With PBEsol+D3(BJ), we obtain for RbAgS (P4/nmm, no. 129) a hole effective mass m<sub>h</sub>* harmonically averaged over directions of 0.783 m₀, a G<sub>VRH</sub> of 17.63 GPa, a polycrystalline Young's modulus (Hill) of 46.34 GPa, an elastic stiffness coefficient c<sub>11</sub> of 71.14 GPa and an elastic stiffness coefficient c<sub>12</sub> of 20.05 GPa.
Calculations on Li<sub>2</sub>NbBiO<sub>6</sub> (R3, no. 146) (ε<sub>biax</sub> = +1.5% in the (0001) plane) with optB88-vdW (remark: doubtful) yield a hole effective mass m<sub>h</sub>* harmonically averaged over directions of 2.620 m₀.
Calculations on Zn<sub>3</sub>S<sub>2</sub>Se (P3m1, no. 156) ((0001)-plane biaxial strain: +4.5%, cell clamped out of plane) with r²SCAN yield a hole effective mass m<sub>h</sub>* harmonically averaged over directions of 0.432 m₀, a total energy per atom referenced to zero strain of 40.39 meV per atom and a mean in-plane stress σ<sub>∥</sub> (positive = tensile) of 6.477 GPa.
With LDA, we obtain for Mg<sub>2</sub>AsI (R3m, no. 160) (remark: doubtful) a hole effective mass m<sub>h</sub>* harmonically averaged over directions of 0.302 m₀.
Calculations on ZnSiO<sub>3</sub> (zinc metasilicate) (Imm2, no. 44) with GGA-PBE yield a hole effective mass m<sub>h</sub>* harmonically averaged over directions of 0.975 m₀.
Calculations on a two-dimensional structure of GeBi<sub>2</sub>Te<sub>4</sub> (ΔL/L<sub>0</sub> = +1.6% along the in-plane direction orthogonal to a shortest lattice vector, other dimensions clamped) with PW91 yield a hole effective mass m<sub>h</sub>* harmonically averaged over directions of 0.645 m₀.
With MS2, we obtain for a sheet of ZrSSe a hole effective mass m<sub>h</sub>* harmonically averaged over directions of 0.230 m₀.
Calculations on ScGaN<sub>2</sub> (R-3m, no. 166) with LDA yield a hole effective mass m<sub>h</sub>* harmonically averaged over directions of 0.665 m₀.
Calculations on PtGeO2 (P4mm) with LDA (remark: doubtful) yield a hole effective mass m<sub>h</sub>* harmonically averaged over directions of 1.290 m₀.
With LDA, we obtain for a two-dimensional structure of InGaSSe (strained -0.5% along both in-plane axes) a hole effective mass m<sub>h</sub>* harmonically averaged over directions of 0.266 m₀, a total energy per atom referenced to zero strain of 0.406 meV per atom and a mean in-plane stress (σ<sub>xx</sub> + σ<sub>yy</sub>)/2 (negative in compression) of -0.439 N/m.
With GFN1-xTB (tight binding), we obtain for SnSi<sub>4</sub>C<sub>5</sub> (P3m1, no. 156) (ε<sub>biax</sub> = +0.75% in the (0001) plane) a hole effective mass m<sub>h</sub>* harmonically averaged over directions of 1.163 m₀, a total energy per atom referenced to zero strain of 1.981 meV per atom and a mean in-plane stress σ<sub>∥</sub> (positive = tensile) of 3.587 GPa.
With optB88-vdW, we obtain for LiCuIn<sub>2</sub>Te<sub>4</sub> (I-4, no. 82) a hole effective mass m<sub>h</sub>* harmonically averaged over directions of 0.206 m₀.
With PBE+D3(BJ), we obtain for Sb<sub>8</sub>Te<sub>3</sub>Se<sub>9</sub> (Pm, no. 6) (remark: doubtful) a hole effective mass m<sub>h</sub>* harmonically averaged over directions of 1.099 m₀.
Calculations on Al<sub>4</sub>PAs<sub>3</sub> (R3m, no. 160) with LDA yield a hole effective mass m<sub>h</sub>* harmonically averaged over directions of 0.271 m₀.
Calculations on LiAgIn<sub>2</sub>Se<sub>4</sub> (I-4, no. 82) with GGA-PBEsol yield a hole effective mass m<sub>h</sub>* harmonically averaged over directions of 0.271 m₀.
With LDA, we obtain for BeBrCl (Ima2, no. 46) (+2% uniaxial strain parallel to [001]) (remark: doubtful) a hole effective mass m<sub>h</sub>* harmonically averaged over directions of 4.029 m₀.
With r2SCAN+rVV10, we obtain for GdScO<sub>3</sub> (gadolinium scandate) (P3m1, no. 156) a hole effective mass m<sub>h</sub>* harmonically averaged over directions of 0.972 m₀ and a maximum local spin moment of 6.740 μ_B.
With vdW-DF2, we obtain for CdZn<sub>2</sub>SeTe<sub>2</sub> (Cm, no. 8) ((010)-plane biaxial strain: +2.4%, cell clamped out of plane) (remark: doubtful) a hole effective mass m<sub>h</sub>* harmonically averaged over directions of 0.102 m₀.
With mBJ, we obtain for Ba<sub>3</sub>SrZr<sub>2</sub>O<sub>8</sub> (Amm2, no. 38) ([001] axis strained by +3%, remaining dimensions unchanged) (remark: doubtful) a hole effective mass m<sub>h</sub>* harmonically averaged over directions of 1.984 m₀.
With GGA-PBEsol, we obtain for AgScTa2O7 (P4/mmm) a hole effective mass m<sub>h</sub>* harmonically averaged over directions of 1.153 m₀.
Calculations on Pb2SnHfO6 (R3m) with GGA-PBEsol (remark: doubtful) yield a hole effective mass m<sub>h</sub>* harmonically averaged over directions of 1.808 m₀.
With GGA-PBE, we obtain for Sc<sub>2</sub>AlN<sub>3</sub> (P-3m1, no. 164) (-1.2% uniaxial strain parallel to [0001]) a hole effective mass m<sub>h</sub>* harmonically averaged over directions of 0.429 m₀, a total energy per atom referenced to zero strain of 2.133 meV per atom and a uniaxial stress (+ tensile, − compressive) of -5.228 GPa.
With GLLB-SC, we obtain for ZnN<sub>4</sub>H<sub>8</sub>Br<sub>2</sub> (C2/m, no. 12) (remark: doubtful) a hole effective mass m<sub>h</sub>* harmonically averaged over directions of 1.321 m₀.
Calculations on cubic perovskite cesium lead bromide (+1.5% uniaxial strain parallel to [110]) with r²SCAN yield a hole effective mass m<sub>h</sub>* harmonically averaged over directions of 0.177 m₀, a total energy per atom referenced to zero strain of 0.440 meV per atom and a uniaxial stress (+ tensile, − compressive) of 0.249 GPa. Experimentally, unstrained CsPbBr3 (Pnma) has a hole mass of 0.24 m_e (single crystal, angle-resolved photoelectron spectroscopy).
Calculations on Sn<sub>2</sub>Ge<sub>2</sub>SeS<sub>2</sub>Te (P1, no. 1) with WC yield a hole effective mass m<sub>h</sub>* harmonically averaged over directions of 0.728 m₀.
Calculations on Ga<sub>3</sub>AlN<sub>4</sub> (Pm, no. 6) with GGA-PBEsol yield a hole effective mass m<sub>h</sub>* harmonically averaged over directions of 0.572 m₀.
Calculations on matlockite-type BaFCl (P4/nmm) with optB88-vdW yield a hole effective mass m<sub>h</sub>* harmonically averaged over directions of 1.705 m₀.
With GGA-PBEsol, we obtain for BeCd<sub>3</sub>Zn<sub>3</sub>Se<sub>7</sub> (R3m, no. 160) a hole effective mass m<sub>h</sub>* harmonically averaged over directions of 0.251 m₀.
Calculations on In<sub>3</sub>AlN<sub>4</sub> (Pm, no. 6) with GGA-PBE (remark: doubtful: the gap is so narrow that the bands may be inverted) yield a hole effective mass m<sub>h</sub>* harmonically averaged over directions of 0.138 m₀.
Calculations on Ge4S3Se5 (C2) (+1% biaxial strain in the (001) plane) with LDA (remark: doubtful) yield a hole effective mass m<sub>h</sub>* harmonically averaged over directions of 1.592 m₀.
With LDA, we obtain for WMoSe<sub>2</sub>Te<sub>2</sub> (P-6m2, no. 187) a hole effective mass m<sub>h</sub>* harmonically averaged over directions of 0.634 m₀.
Calculations on ScGa<sub>2</sub>AlN<sub>4</sub> (Pm, no. 6) (+2% uniaxial strain parallel to [010]) with GGA-PBE (remark: doubtful) yield a hole effective mass m<sub>h</sub>* harmonically averaged over directions of 3.008 m₀.